DFT results

Q: What does DFT-r2SCAN give for monoclinic MoReO5 [Cc] (remark: doubtful: the average over energy may be far from the value at the Fermi level itself, and can even change the other way)?
A: The average DOS within approximately ±0.4 eV of the Fermi level is 0.346 states/eV per atom.

Q: What does r2SCAN0 give for GeO2 [P42/mnm] (on the lattice of TiO2)?
A: The theoretical minimum direct energy gap is 3.568 eV.
Experiment gives unstrained GeO2 (rutile, P42/mnm) a band gap of 4.6 eV.

Task: estimate the r2SCAN+rVV10 result for rhombohedral InB2N3 [R32].
Answer: average DOS within approximately ±0.4 eV of the Fermi level 0.255 states/eV per atom

Q: What does DFT-r2SCAN give for LiNbO3-type TiNiO3 ((0001) biaxial strain, ε = -2%)?
A: The strain perpendicular to the (0001) plane is 1.926 %.

Task: estimate the DFT-r2SCAN result for tetragonal LuSiGeNbO8 [I-4m2].
Answer: theoretical minimum direct energy gap 3.479 eV

Task: estimate the DFT-PBEsol result for tetragonal Nb2SnBaO6 [P4/mmm] ((001) biaxial strain, ε∥ = -3%, ε⊥ = 0).
Answer: average DOS within approximately ±0.2 eV of the Fermi level 0.283 states/eV per atom and mean biaxial stress (tension positive) -16.87 GPa

Task: estimate the DFT-r2SCAN result for pyrite PtP2.
Answer: theoretical density 9.096 g/cm3, average nearest-neighbor distance 2.257 Å, unit cell dimension a 5.726 Å and average P-site bond length (4 nearest neighbors) 2.349 Å
In the lab, it shows a density of 9.25 g/cm³ (pyrite) and a = 5.69 Å (C2 (pyrite type), diffraction).

Q: What does DFT-PBEsol give for cubic ReLiO4 [Fd-3m] (remark: doubtful)?
A: The effective mass of electrons is 3.53 mₑ.

Task: estimate the HSEsol result for Pb2ZrTiO6 [P4/mbm].
Answer: theoretical energy band gap 2.5 eV

Task: estimate the GLLB-SC result for rhombohedral Ga5InN6 [R3] ((11-20) biaxial strain, ε = -0.8%).
Answer: theoretical energy band gap 2.3 eV

Task: estimate the DFT (LDA) result for rhombohedral GeTi3O8 [R3m] ((0001) biaxial strain, ε = +2.4%).
Answer: E_strain 9.769 meV/atom and mean biaxial stress (tension positive) 2.931 GPa

Q: What does DFT-r2SCAN give for monoclinic Sn3GeSi2N8 [Pm] ((100) biaxial strain, ε = -0.75%)?
A: The cell volume per atom is 13 Å³ per atom.

Q: What does DFT-PBE give for Pb2AsNbO6 [Pmm2]?
A: The effective mass of electrons is 0.36 mₑ.

Q: What does DFT-PBE give for rhombohedral Li2SbNbO6 [R-3] (uniaxially strained by -0.75% along [0001])?
A: The softest optical mode frequency at q = 0 (negative if unstable) is 117.1 cm⁻¹.

Task: estimate the PBEsol+U result for perovskite MnTlF3.
Answer: magnetic moment 0.0 Bohr magnetons per atom

Task: estimate the DFT-PBEsol result for tetragonal CoMn3 [P4/mmm] (remark: doubtful).
Answer: magnetic moment 1.4 Bohr magnetons per atom

Q: What does DFT-PBEsol give for orthorhombic Ni2Co3Fe5 [Cmmm] ((001) biaxial strain, ε = +2%)?
A: The cell volume per atom is 11 Å³ per atom.

Task: estimate the DFT-PBE result for cubic perovskite HfPbO3.
Answer: cell volume per atom 14 Å³ per atom
Measurements on HfPbO3 (Pbam) find a volume of 13.97 Å³/atom (diffraction).

Task: estimate the DFT-r2SCAN result for orthorhombic Zr2ScKO6 [Amm2] (fixed KScTi2O6 cell).
Answer: directionally averaged hole effective mass (harmonic mean) 1.586 mₑ

Task: estimate the DFT-PBE result for Ba4CaZr5O15 [Cmmm] (-2% uniaxial strain along [001]).
Answer: cell volume per atom 15 Å³ per atom

Q: What does DFT (LDA) give for cubic SnIn7Ag4 [P-43m]?
A: The theoretical energy band gap is 0.0 eV.

Q: What does DFT-PBE give for Dy2FeSbAs [Cmcm]?
A: The cell volume per atom is 22 Å³ per atom.

Task: estimate the DFT-r2SCAN result for tetragonal Bi2Co2TiZr [P-4m2].
Answer: theoretical density 9.913 g/cm3, average nearest-neighbor distance 2.630 Å, unit cell dimension a 4.308 Å, c 6.093 Å and average Bi-site bond length (4 nearest neighbors) 2.638 Å

Task: estimate the DFT-PBE result for orthorhombic RuTaP2 [Pmm2] (fixed TaNbP2 cell).
Answer: average DOS within approximately ±0.2 eV of the Fermi level 0.672 states/eV per atom